tetragonal Ti₅RuFe₄ (space group P4/mmm), Hf substituting for Ti (site 1 of 3), 1 of 20 replaced by MS-B86bl (remark: doubtful: it includes the strain energy of another functional's geometry) -> substitution energy 0.3 eV
orthorhombic Mn₂Zn₅Ga (space group Pbam), Hg substituting for Ga, 1 of 4 replaced by GGA-PBEsol -> lattice constant a 5.343 Å, lattice constant b 10.68 Å, lattice constant c 3.743 Å, mean distance from the doped site to its 12 nearest neighbours 2.723 Å, change in volume per atom 1.716 %
monoclinic Cd₆S₅Se (space group C2), neutral S vacancy (site 1 of 3), 36-atom simulation cell, with respect to the elemental phases by HSE06 hybrid DFT (remark: doubtful: it includes the strain energy of another functional's geometry) -> defect formation energy 3.0 eV
CaPt2AlSi (space group P4/nmm), (100) surface, 12.4 Å film by GGA-PBEsol -> work function 4.0 eV
La2PbI2 (space group R-3m), neutral I-on-Pb antisite, 35-atom cell, from the pure elements by DFT-LDA (remark: doubtful: it includes the strain energy of another functional's geometry) -> defect formation energy -1.6 eV
orthorhombic Be₃ZnS₂Se₂ (space group Cmm2), neutral Zn self-interstitial, 32 atoms/cell by r2SCAN meta-GGA -> calculated widest gap near the Fermi level 1.633 eV, calculated gap between filled and empty levels 1.633 eV
A15 Mo₃Ge, In substituting for Mo, 1 of 24 replaced by DFT-LDA -> density of states within about 0.4 eV of the Fermi level 0.548 states/eV per atom
monoclinic Y₆GaTe₅ (space group C2/m), neutral Te vacancy (site 2 of 3), 36-atom simulation cell, with respect to the elemental phases by r²SCAN+SOC (remark: doubtful: it includes the strain energy of another functional's geometry) -> defect formation energy 4.1 eV
monoclinic CdAt₃ (space group C2), neutral At vacancy (site 2 of 4), 32 atoms/cell by HLE17 -> net spin moment of the cell 1 μB, largest spin moment on one atom 0.233 μB
(100)-oriented tetragonal NbW₈ surface (space group I4/mmm), slab thickness = 19.0 Å by BEEF-vdW -> work function 4.6 eV
HgZn2Te3 (space group I-4m2), (100) surface, 8.8 Å film by HSE12 -> calculated smallest direct gap 2.197 eV
tetragonal ZrTiPt₂Pd₄ (space group P4/mmm) by WC (remark: doubtful: it includes the strain energy of another functional's geometry) -> energy of mixing from ZrPtPd2 and TiPtPd2 in the P4/mmm structure 5.508 meV/atom
(110)-oriented monoclinic Pt₂Ni₅Ga₂ surface (space group C2/m), slab thickness = 13.5 Å by BEEF-vdW -> density of states within about 0.2 eV of the Fermi level 1.263 states/eV per atom
monoclinic LaZnC (space group C2/m), Al substituting for Zn, 1 of 8 replaced by SevenNet-0 (machine-learned potential) -> substitution energy -0.2 eV
trigonal Zr₃Co₂Cu₃ (space group P31m), neutral Zr vacancy, 24-atom simulation cell, with respect to the elemental phases by HSE06 hybrid DFT (remark: doubtful: it includes the strain energy of another functional's geometry) -> defect formation energy 3.5 eV
Rb₂NiS₂, (010) slab, ~11 Å thick, indexed on the ordered crystal's axes, outermost S replaced by Se by r2SCAN meta-GGA -> electron affinity 3.6 eV
monoclinic Zn₂SSe (space group Cm), neutral Se on the S site (site 2 of 4), 32-atom simulation cell, with respect to the elemental phases by rev-vdW-DF2 (remark: doubtful: it includes the strain energy of another functional's geometry) -> defect formation energy 0.6 eV
cubic ZrCoZnIn (space group F4̄3m) by WC -> density of states within about 0.4 eV of the Fermi level 0.515 states/eV per atom
(110)-oriented tetragonal Cu₈Sn surface (space group I4/mmm), slab thickness = 11.0 Å by DFT-LDA -> calculated band gap 0.0 eV
chalcopyrite zinc germanium diphosphide (space group I4̄2d), Nb substituting for Zn, 1 of 8 replaced by r2SCAN meta-GGA -> calculated widest gap near the Fermi level 0.312 eV, calculated gap between filled and empty levels 0.000 eV [measured: undoped ZnGeP2 (I-42d): band gap = 2.0 eV (single crystal, absorption edge and electroreflectance)]
Ir6SnGe2B6 (space group Fmmm) by optPBE-vdW -> calculated band gap 0.0 eV
Mo3S2Se4, As substituting for S (site 2 of 2) in a sheet, 25% As by SG4 (remark: doubtful) -> work function 5.1 eV
PbVO3Cl (space group Pnma), neutral Pb interstitial, 48-atom cell by DD-RSH-CAM (remark: doubtful) -> calculated widest gap near the Fermi level 3.723 eV [measured: undoped PbVO3Cl (Pnma): band gap = 2.25 eV (powder, diffuse reflectance)]
triclinic TaNb₃Sn₂O₁₂ (space group P1) by AM05 (remark: doubtful: it includes the strain energy of another functional's geometry) -> energy of mixing from Ta2SnO6 and Nb2SnO6 in the C2/c structure 0.122 meV/atom